First-principles data

formula; space group; method; bulk modulus [GPa]; expt.
cubic BiSb3; Fm-3m; GGA-PBEsol; 67; -
HfTiCu2Ge2; I4mm; PET-OMat-S (machine-learned potential); 132; -
orthorhombic Hg2ZnTe3; Imm2; PBE+D3; 44; -
trigonal CuZnSSe; P3m1; PET-OMat-S (machine-learned potential); 67; -
trigonal Cs3Cd2PbF9; P-3m1; PET-MAD-S 1.6+D3(BJ) (machine-learned potential); 57; -
tetragonal ordered ZnS0.8Te0.2; I-4m2; SevenNet-l3i5 (machine-learned potential); 64; -
hexagonal ordered Hf0.5Zr0.5N; P-6m2; PET-OMat-S (machine-learned potential); 237; -
cubic ordered Al0.25Ga0.75P; P-43m; GFN1-xTB (tight binding); 70; -
HfZrGe2O8; I-4; SevenNet-0 (machine-learned potential); 208; -
rock-salt AlAs; Fm-3m; DFT-LDA; 92; AlAs (F-43m): bulk modulus = 78.1 GPa
NaH; Fm-3m; PET-OMAD-S (machine-learned potential); 22; bulk modulus = 19.4 GPa (powder, high-pressure X-ray diffraction)
pyrochlore Lu2Zr2O7; -; SevenNet-l3i5 (machine-learned potential); 166; -
In3AlGa2N6; Cm; PET-OMat-S (machine-learned potential); 142; -
AgPt; P4/mmm; GGA-PBE; 157; -
CaWO4; I41/a; r²SCAN; 85; bulk modulus = 76.5 GPa (scheelite, single crystal, 298 K, adiabatic)
trigonal AuCu3Sn4; P-3m1; MACE-MPA-0 (machine-learned potential); 71; -
triclinic Ta4Nb2CN2; P1; MACE-MPA-0 (machine-learned potential); 279; -
rhombohedral Cs4SnTeS3; R3m; PET-OMAD-S (machine-learned potential); 11; -
orthorhombic ordered Hf0.75Zr0.25; Pmm2; GGA-PBEsol; 110; -
Hg4TeSO8; P2; MACE-MPA-0+D3(BJ) (machine-learned potential); 37; -
monoclinic InAlO3; Cm; GGA-PBEsol; 174; -
tetragonal Li3PSe4; I-42m; PET-OMat-S+D3(BJ) (machine-learned potential); 32; -
monoclinic Ag4AlGa3Se4Te4; C2; PET-OMat-S+D3(BJ) (machine-learned potential); 50; -
monoclinic Hf2Zr2S5Se3; Cm; PET-OMAD-S+D3(BJ) (machine-learned potential); 46; -
CeOS; P3m1; PBE+D3(BJ); 62; -
Hf3TiS8; P2/m; SevenNet-0+D3(BJ) (machine-learned potential); 45; -
orthorhombic Hf3Ti3N4O6; Amm2; MACE-MPA-0+D3(BJ) (machine-learned potential); 167; -
Al7Ga2P3As6; Cm; PET-MAD-S 1.6 (machine-learned potential); 71; -
monoclinic Sc5InN6; C2/m; GGA-PBE; 192; -
orthorhombic CuSn4; Ccce; PET-OMAD-S (machine-learned potential); 56; -
rhombohedral BiSbSTe2; R3m; PBE+D3(BJ); 40; -
thortveitite (Sc2Si2O7); C2/m; MACE-MPA-0 (machine-learned potential); 157; -